Calculations on ordered LiGaS$_{1.5}$Se$_{0.5}$ in C2, monoclinic (+6.75% shear strain between [001] and [010]) with vdW-DF3-opt1 yield a theoretical band gap of 2.64 eV.
With WC, we obtain for Mg$_2$SO in Cmmm, orthorhombic a theoretical band gap of 2.01 eV.
With OFR2, we obtain for Ba$_2$CrNbSO$_5$ in I4mm, tetragonal (remark: not the ground state) a theoretical band gap of 1.19 eV.
Measurements on unstrained SrCuO2 (phase not stated) find an optical gap of 1.8 eV (charge-transfer gap). Calculations on infinite-layer SrCuO2 in P4/mmm (+2.4% uniaxial strain along [110]) with HISS yield a theoretical band gap of 0.00 eV.
Calculations on BaSr$_2$W$_2$O$_9$ in R3m, rhombohedral with DFT-r2SCAN yield a theoretical band gap of 3.08 eV.
With DFT-HSE06, we obtain for Cu2MnGeSe3Te in Cm a theoretical band gap of 0.93 eV.
With DFT-PBEsol, we obtain for InSc$_3$O$_6$ in R$\bar{3}$, rhombohedral a theoretical band gap of 4.16 eV.
With DFT-r2SCAN, we obtain for D022 VPd3 in I4/mmm (+1% biaxial strain in the (001) plane) a theoretical band gap of 0.00 eV.
With DFT-HSE06, we obtain for In2ZrF6 in P-3m1 a theoretical band gap of 3.86 eV.
Calculations on InGa$_5$AlP$_7$ in R3m, rhombohedral with DFT-HSE06 yield a theoretical band gap of 1.98 eV.
When In0.5Al0.5P (zincblende random alloy, F-43m) is measured, the smallest direct gap is 2.6 eV (film, low-temperature optical absorption). With r²SCAN+D4, we obtain for InAlP2 in R3m (+1% biaxial strain in the (11-20) plane) a theoretical band gap of 1.51 eV.
With r²SCAN+SOC, we obtain for monoclinic hafnium molybdate in C2/c, monoclinic (+1% biaxial strain in the (001) plane) a theoretical band gap of 3.31 eV.
Calculations on TaNi3Al2 in P4/mmm with optPBE-vdW yield a theoretical band gap of 0.00 eV.
Measurements on unstrained NbP (non-centrosymmetric tetragonal, I41md) find a band gap of 0 eV (metallic, no gap). Calculations on NbP (niobium monophosphide) in Pnma, orthorhombic (on the lattice of WP) with DFT-HSE06 yield a theoretical band gap of 0.00 eV.
With TM, we obtain for Ni$_5$AuSn$_6$ in R$\bar{3}$, rhombohedral a theoretical band gap of 0.00 eV.
Calculations on CsFeF6 in R-3m (on the lattice of CsOsF6) with DFT-r2SCAN yield a theoretical band gap of 2.35 eV.
With DFT-HSE06, we obtain for PoGa$_2$S$_4$ in I4/m, tetragonal a theoretical band gap of 2.54 eV.
Calculations on ordered Cd$_{0.6}$Hg$_{0.4}$Te in R3m, rhombohedral with PBEsol0 yield a theoretical band gap of 1.11 eV.
In the lab, unstrained Sr2PbO4 (orthorhombic Pbam) shows a band gap of 1.75 eV (powder, 300 K, UV-Vis diffuse reflectance). With LAK, we obtain for Sr$_2$PbO$_4$ (strontium orthoplumbate) in Cmce, orthorhombic (on the lattice of Sr2SnO4) a theoretical band gap of 2.35 eV.
Calculations on NbRuCo2 in P4/mmm (on the lattice of VRuCo2) with HSE12s yield a theoretical band gap of 0.00 eV.
With r²SCAN+rVV10, we obtain for Sr2RuAuSi2 in P-4m2 a theoretical band gap of 0.00 eV.
With DFT-r2SCAN, we obtain for KRuF6 in P312 a theoretical band gap of 2.16 eV.
With DFT-HSE06, we obtain for MoPt$_3$ in P6$_3$/mmc, hexagonal a theoretical band gap of 0.00 eV.
Calculations on Sr$_2$LaSbO$_6$ in C2/m, monoclinic with DFT (LDA) yield a theoretical band gap of 3.72 eV.
Calculations on Rb2LiIrCl6 in I4/m with DFT (LDA) yield a theoretical band gap of 1.27 eV.
Calculations on hexagonal zirconium(II) oxide in P$\bar{6}$2m, hexagonal (+1.6% uniaxial strain along [1-100]) with DFT-HSE06 yield a theoretical band gap of 0.00 eV.
Calculations on ScWN$_3$ in P2$_1$/m, monoclinic with B3PW91 yield a theoretical band gap of 2.44 eV.
Calculations on MgSi2O5 in Cmcm with DFT-HSE06 yield a theoretical band gap of 6.27 eV.
Calculations on Ti$_3$SeS$_5$ in R3, rhombohedral with HSE06+D3(BJ) yield a theoretical band gap of 0.25 eV.
With DFT-HSE06, we obtain for Ge$_2$Sn in I4$_1$/amd, tetragonal a theoretical band gap of 0.00 eV.
With DFT-HSE06, we obtain for Ba$_2$ScAuO$_4$ in P4/mmm, tetragonal a theoretical band gap of 3.07 eV.
Calculations on Sn$_2$Cu in C2/c, monoclinic with DFT-PBEsol yield a theoretical band gap of 0.00 eV.